First-principles data

DFT-r2SCAN gives Ti₂Mn₃Ga intermetallic (P6₃/mmc) a formation energy of -0.2 eV/atom.
r2SCAN+rVV10 predicts that Cs₂OsBr₆ (cesium osmium bromide) (I4/mmm) has an average volume per atom of 33 Å³ per atom.
r2SCAN+rVV10 gives GeWO₅ (Ima2) an average volume per atom of 13 Å³ per atom.
optB86b-vdW predicts that SbBr3Cl4 (C2/m) has a D_calc of 3.43 g/cc and a signed distance to the hull of all other phases (positive above) of 44 meV atom⁻¹.
r2SCAN+U+rVV10 gives BaFe₂O₃(OH)₂·7H₂O (P1̄) a calculated lowest direct bandgap of 3.50 eV.
r2SCAN+U gives HfTi₃O₅ (hafnium titanium oxide) (P1̄) an average volume per atom of 12 Å³ per atom.
DFT-r2SCAN gives moganite-type AlPO4 (P2/c) an average volume per atom of 13 Å³ per atom. In experiments on it, the volume is 12.82 Å³/atom (300 K, diffraction).
r2SCAN+rVV10 predicts that Ba₂Sr₂BeO₅ (barium strontium beryllium oxide) (P1̄) has an average volume per atom of 16 Å³ per atom.
DFT-r2SCAN predicts that YScAl2O6 (I41/a) has a formation energy of -3.6 eV/atom.
DFT-r2SCAN predicts that SrFe₄C₃ (strontium iron carbide) (P4/mmm) has a net magnetic moment μ of 0.0 Bohr magnetons per atom.
DFT-r2SCAN gives the (0001) surface of CaZnMnN2 (P3m1) (remark: may be polar) a specific surface energy of 0.9 J/m^2.
DFT-r2SCAN gives FeGaB (iron gallium boride) (R3̄m) a formation energy of -0.1 eV/atom.